DFT results

compound	space group	system	method	remark	result	lab value
NbVO5	P2_1/c, #14	-	r2SCAN+U	-	static dielectric constant κ 58	-
Al4Si3O12	Pnma, #62	-	r2SCAN	-	lattice thermal conductivity along the most conductive direction at 300 K (BTE, r2SCAN) 7.18 W m⁻¹ K⁻¹	-
AlSi4C4N	Pmc2_1, #26	-	an optimally tuned hybrid	-	theoretical band-gap energy 3.7 eV	-
InAlS3	P6_1, #169	-	r2SCAN	without LO-TO splitting	highest phonon wavenumber at q = 0 (without LO–TO splitting) 478 cm-1	-
Y2Si3O3N4	P-42_1m, #113	-	r2SCAN	-	ΔEf -2.3 eV/atom	-
Cu2ZnBSe3Br	Pmn21	(120) surface	r2SCAN	-	IP 5.1 eV	-
Li2CuSb	F-43m, #216	-	r2SCAN	-	volume per atom 16 Å3/atom	-
Si16BC14N	P1, #1	-	HSE06 with spin-orbit coupling where it matters, averaged at 300 K, over all directions	-	HSE06 mean hole effective mass mh* 0.56 m₀	-
KSnSb	R-3m, #166	temperature: 300, bands: hse06, carriers: electrons, doping: 19	r2SCAN's bands fitted to HSE06's (with spin-orbit coupling)	-	band gap used in the calculation (HSE06 with spin-orbit coupling) 0.65 eV	-
Se2S	C2, #5	-	r2SCAN+rVV10	-	D_calc 4.04 g cm⁻³; E_compound − E_competing phases 35 meV atom⁻¹; E_coh 2.79 eV/atom	-
SrPo4Te3	Pm-3m	-	PBEsol	-	volume per atom 35 Å3/atom	-
RuMo2Se4	P-1, #2	-	r2SCAN+rVV10	-	ΔEf -0.7 eV/atom	-
CaAu2(121) surface	Imma, #74	-	PBEsol	-	work function Φ 3.6 eV	-
WMoSe2S2	P-6m2	-	TASK	-	theoretical band-gap energy 0.9 eV	WMoSe2S2 (alloy, P63/mmc): optical gap 1.74 eV (nanostructure, UV-Vis absorbance)
HfTiNb2	F-43m, #216	-	PBEsol	-	theoretical band-gap energy 0.0 eV	-
Pt7I8Br6	Cmce, #64	temperature: 300	r2SCAN+rVV10	without scattering by electrons	lattice thermal conductivity along the most conductive direction at 300 K (BTE, r2SCAN) 0.60 W m⁻¹ K⁻¹; isotropic average of the lattice thermal conductivity tensor at 300 K without isotopic disorder (phonon Boltzmann equation, r2SCAN meta-GGA) 0.46 W m⁻¹ K⁻¹; lattice thermal conductivity κa at 300 K from r2SCAN BTE calculations 0.60 W m⁻¹ K⁻¹; lattice thermal conductivity along the b axis at 300 K (BTE, r2SCAN) 0.32 W m⁻¹ K⁻¹; r2SCAN BTE lattice thermal conductivity along c at 300 K 0.46 W m⁻¹ K⁻¹	-
calcium metavanadate	P-3, #147	-	r2SCAN	-	bulk modulus B0 81 GPa	CaV2O6 (C2/m): bulk modulus 49.1 GPa (powder, high-pressure synchrotron X-ray diffraction)
MgSnN2	Pna21	-	r2SCAN	-	volume per atom 14 Å3/atom	-
Ti7Ta	Amm2, #38	-	r2SCAN	-	volume per atom 17 Å3/atom	-
PtAuInBi	P21/m	-	r2SCAN	-	volume per atom 22 Å3/atom	-
AsP7	Pm, #6	-	HSE06	-	volume per atom 21 Å3/atom	-
Cs5TlSc2(BO3)4	P1	(101) surface	r2SCAN	-	surface energy γ 0.2 J m⁻²	-
Ca2(O2)F2(100) surface	P2_1/m, #11	-	r2SCAN+rVV10	-	IP 5.5 eV	-
Na2CuAl3Se6	C2/c	-	r2SCAN	-	D_calc 3.86 g cm⁻³; E_compound − E_competing phases -4 meV atom⁻¹; E_coh 3.74 eV/atom	-
MgNiO2	P4/mmm, #123	temperature: 300, grain: 20	Boltzmann equation in r2SCAN+U	without scattering by spins	r2SCAN+U BTE lattice thermal conductivity κ_lat at 300 K, averaged over x, y and z 45.50 W m⁻¹ K⁻¹; smallest principal value of the lattice thermal conductivity tensor at 300 K from the Boltzmann transport equation with r²SCAN+U 42.72 W m⁻¹ K⁻¹; κL,max/κL,min at 300 K from the r²SCAN+U phonon BTE 1.10; r2SCAN+U direction-averaged lattice thermal conductivity κL for 20 nm grains at 300 K 11.4 W m⁻¹ K⁻¹	-
InGa12AlN14	R3, #146	-	derived from HSE06 and from r2SCAN's bands fitted to HSE06's (with spin-orbit coupling)	-	bandgap calculated with spin–orbit coupling (SOC) 2.88 eV	-
HfTiSn2O6	R3m, #160	-	r2SCAN	-	net spin moment 0.0 μB per atom	-
GeAs2Te2Se2	R-3m, #166	-	HSE06	-	theoretical Eg (direct) 0.77 eV	-
zincblende cadmium sulphide	-	temperature: 300	r2SCAN+rVV10	-	lattice thermal conductivity along the most conductive direction at 300 K (BTE, r2SCAN) 12.75 W m⁻¹ K⁻¹; isotropic average of the lattice thermal conductivity tensor at 300 K without isotopic disorder (phonon Boltzmann equation, r2SCAN meta-GGA) 13.42 W m⁻¹ K⁻¹; r2SCAN+rVV10 four-phonon scattering fraction for heat-carrying modes at 300 K 35 %; r2SCAN BTE mean free path Λ50 at 50% thermal conductivity accumulation at 300 K 136.7 nm; lattice thermal conductivity κa at 300 K from r2SCAN BTE calculations 12.75 W m⁻¹ K⁻¹; lattice thermal conductivity along the b axis at 300 K (BTE, r2SCAN) 12.75 W m⁻¹ K⁻¹	CdS (greenockite, P63mc): thermal conductivity 14 W/(m K) (in the basal plane)
La3CI6	P-1, #2	-	r2SCAN	-	theoretical band-gap energy 0.6 eV	-
TiCuSn	P63mc	(10-13) surface	r2SCAN+rVV10	-	surface energy γ 1.6 J m⁻²	-
Al3BC	Pnma	-	HSEsol	-	theoretical Eg (direct) 1.28 eV; D_calc 2.89 g cm⁻³; E_compound − E_competing phases -63 meV atom⁻¹	-